Computed values

* MgCdPb2O4 (P4mm): rev-vdW-DF2 (remark: doubtful) mh* (harmonic average over directions) 0.935 m₀
* Al, at 1.5 GPa: DFT (r2SCAN) atomic volume 15.6 Å^3/atom; vs measured: Al (Fm-3m) at ambient pressure: volume = 16.41 Å³/atom (diffraction)
* Ga4TeSe2S (P3m1): HSE06@PBE theoretical bandgap energy 0.96 eV
* GaTe, freestanding sheet, in the GaSe lattice: HSEsol theoretical bandgap energy 1.37 eV
* Hf3TiN4 (Pm-3m), on the lattice of Hf3ZrN4: DFT (PBEsol) mean density of states in a window of roughly ±0.2 eV centred on EF 0.385 states/eV per atom
* Zn2TeSe (R-3m): DFT (PBEsol) atomic volume 20.5 Å^3/atom
* hexagonal InAlO3 (P6_3/mmc), ε_biax = -0.75% in the (0001) plane: DFT (r2SCAN) conduction-band effective mass 0.30 m₀
* GeSb2Se2Te2, freestanding sheet, uniaxial strain εxx = +1.5%, x ∥ shortest lattice vector: hybrid DFT (HSE06) (remark: doubtful: the step to a band edge, which was taken from another method's bands, may not hold here) theoretical Eg (direct) 0.924 eV
* HfZr2TiO8 (P2), +2.25% shear strain between [010] and [001]: DFT (PBEsol) conduction-band effective mass 0.83 m₀
* rhombohedral BiFeO3 (R3m): DFT (PBEsol) a-axis length 5.438 Å, cell parameter along the c axis 6.898 Å, density 8.823 g/cm^3, nearest-neighbor distance averaged over all atoms 1.989 Å; vs measured: BiFeO3 (R3c): density = 8.31 g/cm³ (polycrystal, pycnometer)
* HBr phase III (Cmc2_1): DFT-LDA atomic volume 17.9 Å^3/atom; vs measured: volume = 23.36 Å³/atom (diffraction)
* rhombohedral LaTaO2Se2 (R-3m): SevenNet-l3i5 (machine-learned potential) Hill shear modulus 33.42 GPa, VRH Young's modulus 91.31 GPa, elastic stiffness constant C11 139.4 GPa, elastic stiffness constant C12 94.46 GPa, elastic stiffness constant C13 89.69 GPa, elastic stiffness constant C33 212.1 GPa